PET-OMAD-S (machine-learned potential) predicts that the tantalum vanadium carbide Ta6VC7 [Immm] has a formation energy of -0.65 eV atom⁻¹. DFT (PBE) gives Mo3Mn3IrAu [Pm] an atomic volume of 14.1 Å³ per atom. PBE+D3(BJ) predicts that WVS4 [P-6m2] (+1% biaxial strain in the (0001) plane) has a cell length a of 3.180 Å, a cell length c of 11.82 Å, a D_calc of 5.823 g cm⁻³, a nearest-neighbor distance averaged over all atoms of 2.382 Å, a shortest S–neighbor distance in the first coordination shell of 2.352 Å and a distance from S to its farthest first-shell neighbor of 2.411 Å. HSE06+D3(BJ) gives the silver copper nitride Ag3Cu3N2 [P-4m2] ([110] axis strained uniaxially by +1.5%) a calculated lowest direct bandgap of 1.304 eV. DFT (PBEsol) gives ScNbO4 [P-4m2] a calculated band gap of 1.84 eV. Experimentally, ScNbO4 (P2/c) has an optical gap of 4.8 eV (from a fit with excitons, not a Tauc plot, at room temperature, by diffuse reflectance, on a powder). MACE-MPA-0 (machine-learned potential) predicts that CoAuAl3 intermetallic [P3m1] ([0001] axis strained uniaxially by +2%) has an atomic volume of 15.5 Å³ per atom. r2SCAN meta-GGA gives In4P2AsSb [Pm] a cell length a of 7.498 Å, a cell parameter along the b axis of 4.323 Å, a cell length c of 7.513 Å, a D_calc of 5.191 g cm⁻³, a nearest-neighbor distance averaged over all atoms of 2.605 Å and a conventional-cell β of 109.4 degrees. MACE-MPA-0 (machine-learned potential) gives MgCdZn4S6 [R3m] (+0.5% biaxial strain in the (11-20) plane) an atomic volume of 21.8 Å³ per atom.